DFT results

When the Nb4V2C3(10-10) surface [P31m, trigonal] (9.1 Å film) is calculated with DFT (r2SCAN), the mean NN distance is 2.055 Å, the slab thickness between the outermost nuclei is 7.630 Å and the minimum interatomic distance is 1.950 Å.
We ran SG4 on La6ZrO12 [R-3, rhombohedral] and found that its electronic density of states near the Fermi level (within about 0.4 eV) is 1.052 states/eV per atom.
We ran DFT (r2SCAN) on Zr3IrRhAuZn3 [P3, trigonal] and found that its unit-cell parameter a is 7.335 Å and its cell length c is 3.325 Å.
We ran hybrid DFT (HSE06) on the (100) surface of TiTa [Cmmm] (9.3 Å film) (remark: doubtful: the cells may differ in a second way, such as a distortion that only some of them made, so their differences needn't come from the stated change) and found that its workfunction is 4.67 eV.
When BiSeCl [Pnma, orthorhombic] is calculated with vdW-DF-C09, the effective mass of electrons is 0.33 m_0.
When the LaVO4(001) surface [I41/a, tetragonal] (14.8 Å film) is calculated with HISS, the valence band maximum below the vacuum level is 8.49 eV.
When a neutral Cu vacancy in RhCuZn6 [Pmm2] (32-atom cell) is calculated with DFT (r2SCAN), the electronic density of states near the Fermi level (within about 0.4 eV) is 0.298 states/eV per atom.
When the La4Ag3Cu(110) surface [P4/mmm, tetragonal] (10.5 Å film) is calculated with DFT (PBEsol), the γ_surf is 0.81 J/m^2.
When the PtGaGe(110) surface [F-43m, cubic] (6.3 Å film) is calculated with optB86b-vdW, the workfunction is 4.77 eV.
When the (101) surface of Ti2Ge [I4/mcm] (11.7 Å film) is calculated with hybrid DFT (HSE06), the workfunction is 3.62 eV.
We ran r²SCAN+rVV10 on Ti2ZrMoSe8 [C2/m] and found that its Se–neighbour distance averaged over the 3 closest atoms is 2.592 Å.
We ran DFT (PBEsol) on the IrCo2Ni2Al5(110) surface [P4mm, tetragonal] (8.2 Å film) and found that its γ_surf is 2.03 J/m^2.
When LaCoC [P42/mmc] is calculated with PBEsol+DMFT, the maximum PM-phase persistent d-shell moment is 0.703 μ_B and the instantaneous d-shell moment (maximum over sites) is 1.549 μ_B.
We ran vdW-DF3-opt2 on the Ta3Mo(110) surface [Fm-3m, cubic] (9.2 Å film) and found that its electronic density of states near the Fermi level (within about 0.2 eV) is 1.017 states/eV per atom.
When the SrAg2Te2(001) surface [C2/c, monoclinic] (6.8 Å film) is calculated with hybrid DFT (HSE06), the mean NN distance is 2.927 Å, the slab thickness between the outermost nuclei is 3.978 Å and the minimum interatomic distance is 2.850 Å.
We ran DFT (r2SCAN) on a neutral Ag vacancy in LiSr2AgO4 [P4/mmm] (32-atom cell) and found that its average displacement of first-nearest-neighbor atoms away from the defect site is 0.060 Å and its largest atomic shift in the host crystal is 0.060 Å.
Experiment gives AlNb2C (P63/mmc) a density of 6.34 g/cm³ (polycrystal). When AlNb2C [Cm, monoclinic] is calculated with DFT (r2SCAN), the unit-cell parameter a is 5.360 Å, the b lattice parameter is 3.095 Å, the cell length c is 7.244 Å, the calculated density is 6.412 g/cm3, the mean NN distance is 2.352 Å and the Al–neighbour distance averaged over the 12 closest atoms is 2.986 Å.
We ran LAK on neutral titanium on the tantalum site (Ti_Ta) in Ti2TaNbC4 [R-3m, rhombohedral] (32-atom cell, from the pure elements) (remark: doubtful: it includes the strain energy of another functional's geometry) and found that its formation energy E_f is -0.63 eV.
When gallium at the silicon position (Ga_Si) in ZrNi2Si2 [I4/mmm, tetragonal] (10% Ga) is calculated with DFT (PBEsol), the electronic density of states near the Fermi level (within about 0.4 eV) is 0.635 states/eV per atom.
When the AuGa(110) surface [Pnma, orthorhombic] (7.8 Å film) is calculated with hybrid DFT (HSE06) (remark: doubtful), the electronic density of states near the Fermi level (within about 0.2 eV) is 0.234 states/eV per atom.
We ran DFT (r2SCAN) on phosphorus at the silicon position (P_Si) (site 7 of 8) in Si8Ge5Sn3 [Cm, monoclinic] (1 in 16) and found that its unit-cell parameter a is 17.51 Å, its b lattice parameter is 4.037 Å, its cell length c is 13.40 Å, its mean dopant–neighbour distance over the 4 closest atoms is 2.526 Å and its relative change in volume per atom is -0.279 %.
We ran r²SCAN+SOC on the Ba3ZnN2O(110) surface [P4/mmm, tetragonal] (14.4 Å film) and found that its γ_surf is 0.41 J/m^2.
We ran DFT (r2SCAN) on KNaTlPO4 [I-4, tetragonal] (remark: doubtful: the cell and its end members may not have kept one structure) and found that its ΔH_mix relative to Na2TlPO4 (I-42m) and K2TlPO4 (I-42m) is -10.52 meV per atom.
In the lab, U2CrN3 (Immm) shows a = 3.308 Å (X-ray powder diffraction, on the paper's own axes). We ran DFT (PBEsol) on U2CrN3 [Immm, orthorhombic] and found that its unit-cell parameter a is 3.242 Å, its b lattice parameter is 3.678 Å, its cell length c is 12.14 Å, its calculated density is 13.08 g/cm3, its mean NN distance is 2.049 Å and its minimum interatomic distance is 1.839 Å.